Computed values

| Formula | Symmetry | Case | Method | Remark | Result | lab value |
|---|---|---|---|---|---|---|
| tetragonal MnFePd₃Ni₃ | No. 115 | - | WC | - | magnetic moment per atom 1.2 Bohr magnetons per atom | - |
| InGaAlP3 | P3m1 | - | DFT (PBE) | - | electron band mass 0.11 mₑ | - |
| rhombohedral ordered Cd₀.₅Zn₀.₅Te | No. 160 | - | r2SCAN meta-GGA | - | volume per atom 32 Å³ per atom | - |
| ω-titanium | - | - | EAM (force field) | without LO-TO splitting | ω_max(Γ) 285 cm⁻¹ | - |
| Ca2ScTaO6 | Amm2 | - | DFT (PBE) | doubtful | mh* (harmonic average over directions) 1.553 mₑ | - |
| trigonal Cd₂Bi₂Se₅ | No. 164 | - | DFT-LDA | - | calculated direct band gap 0.154 eV | - |
| sphalerite (zinc sulfide) | - | - | PBE+D3(BJ) | - | structural energy difference relative to the P63/mmc form -263.6 meV/atom | - |
| cubic TiCl₂ (titanium dichloride) | No. 225 | - | DFT (PBEsol) | - | largest atomic spin magnetic moment 1.548 μB | - |
| Ba3HfNb2O9 | P4/mmm | at 3 GPa | PET-OMat-S (machine-learned potential) | - | volume per atom 14 Å³ per atom | - |
| trigonal ordered Mg₀.₅Zn₀.₅O | No. 156 | - | r²SCAN+D4 | - | energy per atom referenced to the P-3m1 atomic arrangement -0.427 meV/atom | - |
| Zr2Si4C3Ge3 | P3m1 | - | PET-OMAD-S (machine-learned potential) | - | lowest Γ-point phonon frequency excluding acoustic modes (imaginary reported as negative) 36.08 cm⁻¹ | - |
| SnSbBr | P3m1 | - | rVV10 | doubtful: it relaxed to a cell whose proportions differ from the given one's by over 8% | volume per atom 33 Å³ per atom | - |
| monoclinic potassium hexachlorostannate | - | - | SCAN | doubtful: it includes the strain energy of another functional's geometry | E_f -1.7 eV atom⁻¹ | K2SnCl6 (Fm-3m): formation enthalpy = -1477 kJ/mol (298 K) |
| CuPt-ordered Ga2PAs | R3m | - | DFT (PBEsol) | - | Debye characteristic temperature from elastic data 377.9 K | - |
| CuP2 | P21/c | -0.5% biaxial strain in the (010) plane | DFT (PBE) | doubtful | average of the two in-plane principal stresses (tension taken as positive) -0.883 GPa | - |
| rhombohedral Li₂TaNbO₆ | No. 148 | - | SevenNet-l3i5 (machine-learned potential) | - | shear modulus (VRH average) 85.05 GPa; polycrystalline Young's modulus (Hill) 211.6 GPa; elastic stiffness coefficient c11 244.7 GPa; elastic stiffness coefficient c12 58.93 GPa; elastic stiffness coefficient c13 97.70 GPa; elastic stiffness coefficient c33 244.4 GPa | - |
| hexagonal FeCoSn₂ | No. 191 | - | DFT (PBEsol) | - | lattice parameter a 5.208 angstrom; lattice parameter c 8.564 angstrom; ρ_calc 8.723 g cm⁻³; average nearest-neighbor distance ⟨dNN⟩ 2.581 angstrom | - |
| tetragonal WReO₆ | No. 123 | - | DFT (PBEsol) | doubtful | E_f -1.9 eV atom⁻¹ | - |
| monoclinic Li₂GeS₃ (lithium metathiogermanate) | No. 9 | - | DFT-LDA | - | electron band mass 0.52 mₑ | - |
| orthorhombic K₂TaNbO₆ | No. 38 | biaxially strained by -1.5% in the (001) plane | DFT (PBEsol) | - | lowest Γ-point phonon frequency excluding acoustic modes (imaginary reported as negative) 69.00 cm⁻¹; mean electronic dielectric constant ε∞ 5.420; static refractive index n(0) averaged over directions 2.328 | KTa0.5Nb0.5O3 (alloy): refractive index = 2.275 (film, at 488 nm) |
| monoclinic In₆S₇ (hexaindium heptasulfide) | No. 11 | at the lattice parameters of In₆Se₇ | HSEsol | - | calculated Eg 1.2 eV | unstrained In6S7 (P21/m): band gap = 0.64 eV (single crystal, electrical conductivity and Hall coefficient against temperature) |
| AlB2-type niobium diboride | - | -1% uniaxial deformation along [0001] | DFT (PBEsol) | - | calculated Eg 0.0 eV | unstrained NbB2 (AlB2 type, P6/mmm): band gap = 0 eV (a metal, no gap) |
| trigonal AlGa₂N₃ | No. 156 | - | PET-OMat-S (machine-learned potential) | - | elastic stiffness coefficient c44 100.4 GPa | - |
| monoclinic In₂Ga₄PAs₅ | No. 6 | biaxially strained by +2.4% in the (001) plane | DFT (PBE) | - | largest As–ligand distance in the first coordination shell 2.714 angstrom; relative change in the (001) interplanar spacing -1.167 % | - |